First-principles data

crystal	space group	case	theory	remark	mean atomic volume [Å3/atom]	measured
NbAs	I4$_{1}$md	-	PET-OMat-S+D3(BJ) (machine-learned potential)	-	17	volume = 17.39 Å³/atom (diffraction)
MnCu$_{3}$Al$_{2}$	P4/mmm	-	DFT-PBEsol	not the ground state	13	-
C$_{8}$H$_{6}$N$_{2}$O$_{2}$Te$_{4}$	P$\bar{1}$	2 GPa	rVV10	-	13	-
Cd$_{2}$LaRh	Cmcm	+1% uniaxial deformation along [010]	PET-OMAD-S (machine-learned potential)	doubtful: it relaxed to a cell whose proportions differ from the given one's by over 8%	22	-
MgHgZn$_{2}$TeSe$_{3}$	Cm	Cm ordering, 67% unlike pairs	DFT-r2SCAN	-	27	-
BaVMnP$_{2}$	I$\bar{4}$m2	-	DFT-PBEsol	doubtful	19	-
Ta$_{3}$WTi$_{2}$C$_{6}$	P$\bar{3}$m1	+0.5% uniaxial deformation along [11$\bar{2}$0]	MACE-MPA-0 (machine-learned potential)	-	11	-
AgCd$_{2}$AlSe$_{4}$	Fmm2	-	DFT-r2SCAN	-	27	-
CdLa$_{2}$MnO$_{6}$	R$\bar{3}$	-	MACE-MPA-0+D3(BJ) (machine-learned potential)	-	13	-
Pd$_{2}$Si	P6$_{3}$/mmc	20 GPa	DFT-r2SCAN	-	13	Pd2Si (P-62m) at ambient pressure: volume = 13.94 Å³/atom (diffraction)
Zn4Cd6SeSTe8	P1	-1% biaxial strain in the (001) plane	DFT-PBEsol	-	30	-
Ti$_{3}$AlC$_{2}$ MAX phase	-	-	r2SCAN+D3(BJ)	-	12	-